Calculations on full-Heusler MnRh2Ti with SevenNet-0 (machine-learned potential) yield a heat of formation of -0.6 eV atom⁻¹.
Calculations on Hf3TiCN3 [Pm-3m] with PBEsol yield a bulk elastic modulus of 280 GPa.
Calculations on WAl2 [Cmcm] with optB88-vdW yield a D(E) averaged from about 0.2 eV below to about 0.2 eV above E_F of 0.246 states/eV per atom.
Calculations on BaCu4As2 [Cmmm] (+2.4% (100) biaxial strain, out-of-plane dimension fixed) with r2SCAN yield a lowest optical phonon frequency at Γ (imaginary shown as negative) of 30.27 cm^-1.
Calculations on YZrZnCd [I4/mmm] with r2SCAN (remark: without LO-TO splitting) yield a highest phonon wavenumber at q = 0 (without LO–TO splitting) of 190 cm^-1.
With PBEsol, we obtain for Pb2HfZrO6 [Imm2] a heat of formation of -2.5 eV atom⁻¹.
Calculations on In2Ga5Sb4As3 [Cm] with PET-OMAD-S (machine-learned potential) (remark: without LO-TO splitting) yield a highest phonon wavenumber at q = 0 (without LO–TO splitting) of 238 cm^-1.
With PBEsol, we obtain for NbNi3 [Pmmn] (+2% uniaxial strain along [010]) an average volume per atom of 12 A^3/atom. In the lab, unstrained NbNi3 (Pmmn) shows a volume of 12.32 Å³/atom (diffraction).
With r2SCAN, we obtain for B3AlP3Sb [Cm] (remark: without LO-TO splitting) a highest phonon wavenumber at q = 0 (without LO–TO splitting) of 738 cm^-1.
With rVV10, we obtain for ZrTiTe4 [P2/m] a D(E) averaged from about 0.4 eV below to about 0.4 eV above E_F of 0.494 states/eV per atom.
With PBEsol, we obtain for Co3PtGeSi3 [R3] a heat of formation of -0.5 eV atom⁻¹.
With HSE06, we obtain for ZrTiNiSi3 [Amm2] a D(E) averaged from about 0.2 eV below to about 0.2 eV above E_F of 0.502 states/eV per atom.
With BEEF-vdW, we obtain for Sr2Mo4SiGe3C2 [I4mm] a heat of formation of -0.2 eV atom⁻¹.
With TASK, we obtain for Al2Te2ClBr [Cm] (remark: doubtful) an electron effective mass m* of 0.38 m0.
With optB88-vdW, we obtain for SnPtS4 [P-3m1] a hole effective mass (harmonic mean over directions) of 1.143 m0.
With r2SCAN, we obtain for In3Al2AsN2P2 [Cm] an ω_max(Γ) of the simulation cell of 691.1 cm^-1 and an E_mix (ref. In3Al2N3P2 and In3Al2As3P2, both Cm) of 70.67 meV/atom.
Calculations on Sr3Ga2SnGe [Imm2] with HSE06 yield a θ_D from the mean sound velocity of 269.7 K.
With HSE06+BSE, we obtain for Sr2SCl2 [R-3m] (same cell size and shape as Sr2SBr2) an exciton binding energy (lowest direct state) of 1.059 eV, a lowest bright exciton energy of 4.178 eV and an index of refraction at 589 nm (excitons included) of 1.938.
With HSE06, we obtain for Eu2HfZrP4 [P2/m] (remark: not the ground state) a magnetic moment per atom of 1.7 Bohr magnetons per atom.
With r2SCAN, we obtain for LiHfIrGe [F-43m] (+1.5% shear deformation between [001] and [110]) (remark: without LO-TO splitting) a highest phonon wavenumber at q = 0 (without LO–TO splitting) of 402 cm^-1.
Calculations on Si3GeO8 [P-4] with r2SCAN yield a total (electronic + ionic) dielectric constant of 4.
With HSE06, we obtain for Sc2Ni3Pt [R-3m] a bulk elastic modulus of 163 GPa.
With r2SCAN, we obtain for SrPb5Te6 [C2/m] (+4.5% biaxial strain in the (010) plane) an average volume per atom of 38 A^3/atom.
With PBEsol, we obtain for Mg5CdZn4Sn2 [I4/mmm] (+1.6% isotropic strain within the (001) plane) an average volume per atom of 20 A^3/atom.